First-principles data

LDA predicts that magnesium- and germanium-codoped wurtzite GaN, with 25% and 25% of cation sites occupied, respectively (stress-free, Ga₂₄Mg₁₂Ge₁₂N₄₈ SQS supercell, one configuration) (remark: not checked against measurements) has an a of 3.186 Å and a c-axis lattice parameter of 5.149 Å.
HSE06 predicts that wurtzite-type ZnO substituted with lithium on 8.33% of the cation sites and compensating oxygen vacancies on 4.17% of the oxygen sites (stress-free, Zn₄₄Li₄O₄₆ SQS supercell, one configuration) (remark: not checked against measurements) has an a of 3.254 Å and a c-axis lattice parameter of 5.230 Å.
PBEsol predicts that calcium- and titanium-codoped wurtzite GaN, with 16.7% and 16.7% of cation sites occupied, respectively (stress-free, Ga₃₂Ca₈Ti₈N₄₈ SQS supercell, one configuration) (remark: not checked against measurements) has an a of 3.300 Å and a c-axis lattice parameter of 5.246 Å.
r²SCAN gives ZB ZnO containing 8.33% beryllium (cation basis) (stress-free, Zn₄₄Be₄O₄₈ SQS supercell, one configuration) (remark: not checked against measurements) an a of 4.486 Å.
PBEsol predicts that rock-salt MgO ((111) film at -1% biaxial strain, space group R-3m, pseudocubic axes a ≤ b ≤ c) (remark: not checked against measurements) has a lattice constant a of 4.188 Å, a unit-cell dimension b of 4.188 Å, a c-axis lattice constant of 4.188 Å, a formula unit volume V_fu of 18.36 Å3 and a maximum deviation from 90° of the angles between lattice vectors of 0.5 degrees.
r²SCAN predicts that silver antimony telluride (#123) (remark: without dispersion, so weakly bound layers or chains may lie too far apart; the lattice has imaginary phonons at 295 K in one or more functionals) has a lattice constant a of 4.317 Å and a c-axis lattice parameter of 6.056 Å. As measured, it has a = 4.29, c = 6.067 Å (293 K, diffraction).
r²SCAN+rVV10 gives wurtzite-type Al₀.₇₅Sc₀.₂₅N substituted with calcium on 12.5% of the cation sites and compensating nitrogen vacancies on 4.17% of the nitrogen sites (stress-free, Al₃₀Sc₁₂Ca₆N₄₆ SQS supercell, one configuration) (remark: not checked against measurements) an a of 3.324 Å and a c-axis lattice parameter of 4.943 Å.
PBEsol gives polar orthorhombic HfO₂ (space group 29) with cation-site In at 6.25% and compensating O vacancies on 1.56% of the O sublattice ((111) film, 0% biaxial strain, one Hf₃₀In₂O₆₃ SQS) (remark: not checked against measurements) an a of 5.238 Å, a cell length b of 5.028 Å and a c-axis lattice parameter of 5.058 Å.
PBEsol gives rs-Ga₀.₇₅Sc₀.₂₅N with 2.08 cation% B (stress-free, Ga₃₅Sc₁₂BN₄₈ SQS supercell, one configuration) (remark: not checked against measurements) an a of 4.295 Å.
PBEsol gives oxygen-substituted layered hexagonal Al₀.₆₇Sc₀.₃₃N, held flat, with O on 6.25% of anion sites and charge-compensating vacancies on 2.08% of cation sites (stress-free, Al₃₁Sc₁₆N₄₅O₃ SQS supercell, one configuration) (remark: not checked against measurements) an a of 3.432 Å and a c-axis lattice parameter of 4.270 Å.
PBEsol predicts that wurtzite-structure GaN with 41.7% of its cation sites occupied by Sc ((0001) film, 0% biaxial strain, one Ga₂₈Sc₂₀N₄₈ SQS) (remark: not checked against measurements) has an a of 3.331 Å and a c-axis lattice parameter of 5.180 Å.
r²SCAN gives ZrAu4 (Pnma) (axes b < a < c) a lattice constant a of 5.072 Å, a unit cell dimension b of 4.926 Å and a c-axis lattice parameter of 14.462 Å. As measured, it has a = 5.006, b = 4.845, c = 14.294 Å (on the paper's own axes).
PBEsol predicts that zinc blende AlN in which O replaces 6.25% of the anions and 2.08% of the cation sites are vacant for charge compensation (variable-cell relaxation to zero stress, Al₄₇N₄₅O₃ supercell) (remark: not checked against measurements) has an a of 4.373 Å.
PBEsol gives a superlattice of alternating (110) layers of rock-salt MgO and CaO (repeated bilayers of 1 and 1 cation planes, free of stress, P4/mmm symmetry, pseudocubic axes chosen so that a ≤ b) (remark: not checked against measurements) a lattice constant a of 4.542 Å, a unit-cell dimension b of 4.542 Å, a c-axis lattice constant of 4.536 Å and a formula unit volume V_fu of 23.40 Å3.
r²SCAN+rVV10 gives rutile TiO2 with 2 Al for Ti and 1 O vacancy in 8 formula units (lowest arrangement found, (110) film at 0% biaxial strain, space group Cm, the ideal rutile cell's axes a ≤ b) (remark: not checked against measurements) a lattice constant a of 4.534 Å, a unit-cell dimension b of 4.534 Å, a c-axis lattice constant of 2.954 Å, a formula unit volume V_fu of 30.35 Å3 and a maximum deviation from 90° of the angles between lattice vectors of 1.7 degrees.
LDA predicts that layered hexagonal (held flat) AlN with Zn on 8.33% of the cation sites and Zr on 8.33% of the cation sites (stress-free, one quasi-random Al40Zn4Zr4N48 cell) (remark: not checked against measurements) has an a of 3.321 Å and a c-axis lattice parameter of 4.224 Å.
r²SCAN gives wurtzite Al0.83Sc0.17N with In on 12.5% of the cation sites (stress-free, one quasi-random Al34Sc8In6N48 cell) (remark: not checked against measurements) an a of 3.233 Å and a c-axis lattice parameter of 5.114 Å.
LDA predicts that magnesium- and silicon-codoped wurtzite Al₀.₆₇Sc₀.₃₃N, with 4.17% and 4.17% of cation sites occupied, respectively (stress-free, Al₂₈Sc₁₆Si₂Mg₂N₄₈ SQS supercell, one configuration) (remark: not checked against measurements) has an a of 3.246 Å and a c-axis lattice parameter of 4.934 Å.
PBEsol gives charge-compensated Gd/Sc co-doped polar orthorhombic Hf₀.₅Zr₀.₅O₂ (Pca2_1) with Gd on 6.25% and Sc on 6.25% of cation sites and vacancies on 3.12% of O sites (stress-free, Hf₁₄Zr₁₄Gd₂Sc₂O₆₂ SQS supercell, one configuration) (remark: not checked against measurements; the polar phase is strongly distorted) an a of 5.207 Å, a cell length b of 5.068 Å and a c-axis lattice parameter of 5.103 Å.
r²SCAN+rVV10 predicts that lithium- and aluminum-codoped wurtzite ZnO, with 25% and 25% of cation sites occupied, respectively (stress-free, Zn₂₄Li₁₂Al₁₂O₄₈ SQS supercell, one configuration) (remark: not checked against measurements) has an a of 3.157 Å and a c-axis lattice parameter of 5.032 Å.
r²SCAN+rVV10 predicts that magnesium- and oxygen-doped cubic rocksalt AlN (4.17% of cation sites and 4.17% of anion sites, respectively) (stress-free, Al₄₆Mg₂N₄₆O₂ SQS supercell, one configuration) (remark: not checked against measurements) has an a of 4.043 Å.
r²SCAN+rVV10 predicts that polar orthorhombic (Pca21) HfO2 with Y on 6.25% of the cation sites and Nb on 6.25% of the cation sites (stress-free, one quasi-random Hf28Y2Nb2O64 cell) (remark: not checked against measurements) has an a of 5.240 Å, a cell length b of 5.030 Å and a c-axis lattice parameter of 5.056 Å.
LDA gives rutile TiO₂ ((110) film at +3% biaxial strain, space group Ima2, the ideal rutile cell's axes a ≤ b) (remark: not checked against measurements) a lattice constant a of 4.587 Å, a unit-cell dimension b of 4.587 Å, a c-axis lattice constant of 3.007 Å, a formula unit volume V_fu of 31.59 Å3 and a maximum deviation from 90° of the angles between lattice vectors of 2.6 degrees.
PBEsol gives Zr-doped CaTiO₃ perovskite (2 Zr replacing Ti per 8 f.u.) (one quasirandom arrangement, vanishing stress tensor, sp. gr. P1, pseudocubic directions labeled so that a ≤ b ≤ c) (remark: not checked against measurements; functionals give different space groups) a lattice constant a of 3.849 Å, a unit-cell dimension b of 3.858 Å, a c-axis lattice constant of 3.865 Å, a formula unit volume V_fu of 57.37 Å3, a mean metal–anion–metal bridging angle between octahedra of 150.9 degrees and a maximum deviation from 90° of the angles between lattice vectors of 1.4 degrees.